[DFT (r2SCAN)] TlSr(CO₃)₂ (No. 15): Tl 6s contribution to N(EF) in states per eV per Tl atom = 0.49, Tl 6p contribution to N(EF) in states per eV per Tl atom = 0.019, Sr 4d contribution to N(EF) in states per eV per Sr atom = 0.021, C 2p contribution to N(EF) in states per eV per C atom = 0.016, O 2p contribution to N(EF) in states per eV per O atom = 0.085
[DFT (r2SCAN)] NiMnPdS₄ (No. 74): worst-axis resistivity scaling figure of merit ρ0 × λ = 31.3 ×10⁻¹⁶ Ω m², degree of spin polarization of the current = 5 %
[DFT (r2SCAN)] Sc₂MoGa₅ (No. 107): V/N = 16.6 Å3/atom
[DFT (r2SCAN)] RbLaP₄O₁₂ (No. 4): mean atoms-in-molecules (AIM) basin volume for Rb = 26.3 Å3, mean atoms-in-molecules (AIM) basin volume for La = 18.1 Å3, mean atoms-in-molecules (AIM) basin volume for P = 2.9 Å3, mean atoms-in-molecules (AIM) basin volume for O = 16.8 Å3
[DFT (r2SCAN)] La2CoIr3Si4 (P-4m2): Fermi-level DOS including spin-orbit effects = 0.38 per eV per atom, E_coh (SOC) = 6.01 eV per atom
[DFT (r2SCAN)] Mg₂Ag₈Al (No. 71): spectral width of the hyperbolic regime = 0.00 eV, average interband ε₂ between 800 and 2500 nm = 60
[DFT (r2SCAN)] Ti₆N₅ (No. 12): single-crystal elastic constant C46 = 13.0 GPa
[DFT (r2SCAN)] SrZn₂Al₃ (No. 191): plasma energy ħω_p = 6.37 eV, root mean square (RMS) electron velocity on the Fermi surface = 8.69 ×10⁵ m/s, resistivity–mean free path product (ρλ) = 11.1 ×10⁻¹⁶ Ω m², minimum unscreened plasma frequency = 6.30 eV, largest principal plasma frequency = 6.50 eV, ρ0λ along the best axis = 11.0 ×10⁻¹⁶ Ω m²
[r2SCAN+U] BaBe₂CoF₈ (No. 12): Co local moment = 2.63 μB
[r2SCAN+rVV10] CsSrBiBr₆ (No. 149): Sr quadrupolar coupling constant CQ (absolute value) = 6.71 MHz, highest nuclear quadrupole resonance frequency of strontium = 1.12 MHz, principal component of the electric field gradient at the bismuth site = -1.58 ×10²¹ V/m², EFG asymmetry parameter η at the Bi site = 0.00, Bi quadrupolar coupling constant CQ (absolute value) = 16.1 MHz, highest nuclear quadrupole resonance frequency of bismuth = 2.68 MHz
[DFT (r2SCAN)] Ba₂MgPd₃As₄ (No. 115): barium 5p occupation number per atom = 6.0, Ba 5p-band center vs. EF (occupied states) = -13.31 eV, palladium 4d occupation number per atom = 9.3, Pd 4d-band center vs. EF (occupied states) = -3.10 eV, arsenic 4s occupation number per atom = 1.8, As 4s-band center vs. EF (occupied states) = -10.90 eV
[DFT (r2SCAN)] YScPt₂ (No. 123): yttrium 4d occupation number per atom = 2.1, Y 4d-band center vs. EF (occupied states) = -3.08 eV, scandium 3d occupation number per atom = 1.8, Sc 3d-band center vs. EF (occupied states) = -3.05 eV, platinum 5d occupation number per atom = 9.0, Pt 5d-band center vs. EF (occupied states) = -3.65 eV
[hybrid DFT (HSE06)] LiCeCuS3 (P21/m): calculated VBM–CBM gap = 1.10 eV
[DFT (r2SCAN)] La₃Pt₂ (No. 148): worst-axis resistivity scaling figure of merit ρ0 × λ = 28.5 ×10⁻¹⁶ Ω m²
[DFT (r2SCAN)] Fe₃Ga₄ (No. 12): largest local spin moment inside an integration sphere = 2.54 μB [lab value: ordered moment 1.5 μB (base-centered monoclinic, for Fe, SQUID magnetometry)]
[r2SCAN shifted to the HSE06 gap] CsSr₂OsO₅ (No. 71): refractive index n (λ → ∞) = 2.17, high-frequency dielectric constant = 4.72, refractive index at 589 nm = 2.36, long-wavelength Δn = 0.294, birefringence at a wavelength of 589 nm = 0.578, energy at which direct absorption first reaches 1 per micrometre = 2.67 eV